CdZnSe$_{2}$ (P3m1), fixed CdZnS$_{2}$ cell by HSEsol => theoretical energy gap 2.06 eV [lab value: unstrained CdZnSe2 (alloy, F-43m): band gap = 2.1 eV (experimental value quoted from Adachi's 2009 compilation)]
AlBN$_{2}$ (P3m1), +1.5% shear, axes [1-100] and [11-20] by GLLB-SC => theoretical energy gap 6.75 eV
HfSnO4 (Cm) by PBEsol+U => theoretical energy gap 2.43 eV
β-Ga2Se3 (Cc) by PBEsol => theoretical energy gap 1.04 eV [lab value: band gap = 1.96 eV (β, 300 K, indirect, electroabsorption)]
Ni2Bi2S3Se3 (R3) by r²SCAN+rVV10 => theoretical energy gap 0.00 eV
CsCl-type TiOs by rSCAN => theoretical energy gap 0.00 eV [lab value: band gap = 0 eV (B2, a metal, no gap)]
PbSrZr2O6 (Amm2), on the lattice of BaSrZr2O6 by HSE06@PBE => theoretical energy gap 4.91 eV
LiNiVO$_{4}$ (lithium nickel vanadate) (Cmcm), +1.8% shear, axes [010] and [100] by PBE+U => theoretical energy gap 2.86 eV
SnGeSeTe, sheet by rev-vdW-DF2 => theoretical energy gap 0.52 eV
ScInO3 (R-3c) by SCAN => theoretical energy gap 2.48 eV
SnS (Fm-3m), on the lattice of PbS by LDA => theoretical energy gap 0.51 eV [lab value: unstrained SnS (phase not stated): band gap = 1.1 eV (indirect, bulk)]
RuAg (P4/mmm) by revPBE => theoretical energy gap 0.00 eV
CsRbGe2I6 (Pm) by r²SCAN => theoretical energy gap 2.37 eV
O3-potassium chromium disulfide by PBEsol => theoretical energy gap 1.03 eV
WReTe$_{4}$ (Cm) by rev-vdW-DF2 => theoretical energy gap 0.00 eV
In3GaAs4 (Pmm2) by LDA => theoretical energy gap 0.00 eV [lab value: In0.75Ga0.25As (alloy, F-43m): band gap = 0.57 eV (12 K, band-to-band photoluminescence peak)]
MoIrGe2 (P21), -0.8% biaxial strain in the (001) plane by PW91 => theoretical energy gap 0.00 eV
ScGa2Sb3Te9, sheet by LDA => theoretical energy gap 0.00 eV
KZnSb (P63mc) by HSE06 => theoretical energy gap 0.89 eV
MgCd3S2Se2 (P3m1) by r²SCAN => theoretical energy gap 1.53 eV
NiPt (P3m1), -0.8% biaxial strain in the (11-20) plane by PBE => theoretical energy gap 0.00 eV [lab value: unstrained Pt0.5Ni0.5 (alloy, disordered fcc, Fm-3m): band gap = 0 eV (a metal, no gap)]
Ga4TeSe3 (P3m1), -0.5% uniaxial strain along [0001] by GW (G0W0@PBE) => theoretical energy gap 1.10 eV
ZnP$_{2}$O$_{6}$ (zinc metaphosphate) (Cc), uniaxially strained by -1% along [100] by HSE06@PBE (remark: doubtful: the step to a band edge, which was taken from another method's bands, may not hold here) => theoretical energy gap 6.88 eV
β-NaFeO2-type zinc germanium nitride, biaxially strained by -2% in the (001) plane by PBE+D3 => theoretical energy gap 1.80 eV [lab value: unstrained ZnGeN2 (Pna21): band gap = 3.4 eV (photoluminescence)]
Hf$_{2}$ZrVS$_{8}$ (P-3m1) by LDA => theoretical energy gap 0.00 eV
TiGeO4 (F-43m), at 1.5 GPa by PBEsol => theoretical energy gap 4.44 eV
CdZn$_{5}$Te$_{6}$ (P3m1) by PBEsol0 => theoretical energy gap 2.64 eV
Pb$_{2}$FeAsO$_{6}$ (Fm-3m), external pressure of 5 GPa by r²SCAN => theoretical energy gap 0.88 eV
SrCaTi$_{2}$O$_{6}$ (I-42m), biaxially strained by -4.5% in the (001) plane by rSCAN => theoretical energy gap 2.85 eV
K$_{2}$PdC$_{2}$ (P-3m1) by HSE06 => theoretical energy gap 2.24 eV [lab value: optical gap = 2.55 eV (at the absorption edge's inflection point, at an unstated temperature, by diffuse reflectance, on a powder)]
SnGeSiO6 (P2) by HSE06@PBE => theoretical energy gap 4.56 eV
CdTiP$_{2}$ (R3m) by PBEsol => theoretical energy gap 0.31 eV